Ge4SSe3 (space group #74) by DFT-PBEsol => computed bandgap 0.00 eV [observed: GeS0.25Se0.75 (alloy, Pnma): band gap 1.27 eV (nanostructure, diffuse reflectance)]
NaVS2 (space group R-3m), on the lattice of NaVSe2 by DFT-PBEsol => computed bandgap 0.00 eV
GaAlN2 (space group #156), (0001) biaxial strain, ε∥ = -3.6%, ε⊥ = 0 by DFT (LDA) => computed bandgap 3.01 eV
LaLuTaNbO8 (space group #3) by LAK => computed bandgap 4.09 eV
H2SeO3 (space group #1) by rev-vdW-DF2 => computed bandgap 4.18 eV
Ba2YNbO6 (space group #225), biaxial ε∥ = -0.75%, (001) plane by DFT (r2SCAN) => computed bandgap 3.52 eV [observed: unstrained Ba2YNbO6 (Fm-3m): band gap 3.8 eV (powder, diffuse reflectance)]
LiOH (space group #129), (001) biaxial strain, ε∥ = +2%, ε⊥ = 0 by HSE06@PBE => computed bandgap 5.99 eV
Zr3S4Se2, 2D slab by hybrid DFT (HSE06) => computed bandgap 1.44 eV
SnPbGe2 (space group #115), (110) biaxial strain, ε∥ = -1.5%, ε⊥ = 0 by PW91 => computed bandgap 0.00 eV
Ga4PbSi (space group #160), +2% strain along the [0001] axis, no transverse cell relaxation by TPSS => computed bandgap 0.00 eV
Zn3S2Se (space group P3m1), P3m1 order with 17% unlike pairs by HSEsol => computed bandgap 2.53 eV
SiO2 (space group Fd-3m), +2.4% uniaxial strain along [001], other dimensions held by B3LYP => computed bandgap 7.23 eV [observed: unstrained SiO2 (phase not stated): band gap 9.0 eV (300 K)]
AgLiCl2 (space group #166) by HSE06@PBE => computed bandgap 4.14 eV
HfSi3O8 (space group #3) by HSEsol => computed bandgap 6.40 eV
HfGeSi2O8 (space group #119) by DFT (LDA) => computed bandgap 1.23 eV
Ba3HfSn2O9 (space group #123), biaxial ε∥ = -3%, (001) plane by HSE06@PBE => computed bandgap 3.52 eV
NbVO4 (space group Cmmm) by revTPSS => computed bandgap 0.00 eV
h-BN (space group #194), biaxial ε∥ = -2.4%, (0001) plane by vdW-DF-cx => computed bandgap 3.33 eV [observed: unstrained BN (hexagonal, P63/mmc): band gap 6.4 eV (approximate)]
W3MoS4Se4 (space group #25), (010) biaxial strain, ε∥ = +2%, ε⊥ = 0 by optB88-vdW => computed bandgap 0.48 eV
HfSnS4 (space group #156), biaxial ε∥ = -2%, (0001) plane by GW (G0W0 from LDA) => computed bandgap 1.89 eV
GaZnInO4 (space group R3m) by PBE0 => computed bandgap 3.68 eV [observed: GaZnInO4 (R-3m): band gap 3.27 eV (powder, optical gap)]
TaCoCuAl (space group #25) by SCAN => computed bandgap 0.00 eV
MgGeN2 (space group #160), biaxial ε∥ = +1.5%, (0001) plane by vdW-DF-cx => computed bandgap 0.00 eV [observed: MgGeN2 (Pna21): band gap 4.28 eV (film, optical transmittance)]
Mg2CdZnSe4 (space group Pm) by revPBE => computed bandgap 1.63 eV
beta-BiI (space group #12), biaxial ε∥ = +2.4%, (100) plane by HSE06@PBE => computed bandgap 0.86 eV [observed: BiI (C2/m): band gap 0.12 eV (at 316 K, by angle-resolved photoemission, on a single crystal)]
CaPbZrTiO6 (space group #25) by HSE03 => computed bandgap 3.40 eV
Zn6S5Se (space group #156) by PBEsol+D3 => computed bandgap 1.62 eV
CuCrTiTe4 (space group #46) by DFT (r2SCAN) => computed bandgap 0.00 eV
HfTi2VO8 (space group #6), +2.4% uniaxial strain parallel to [100] by HSEsol => computed bandgap 2.72 eV
HfZr2SiO8 (space group #82), pressurized to 20 GPa by HSE06@PBE => computed bandgap 6.29 eV
AgSbSeTe (space group #156), (0001) biaxial strain, ε∥ = +2%, ε⊥ = 0 by SCAN (remark: doubtful: the gap is so narrow that the bands may be crossed or inverted) => computed bandgap 0.11 eV
WC-type NbN, (0001) biaxial strain, ε∥ = -2.4%, ε⊥ = 0 by DFT-PBE => computed bandgap 0.00 eV [observed: unstrained NbN (δ, cubic, Fm-3m): band gap 0 eV (a metal, no gap)]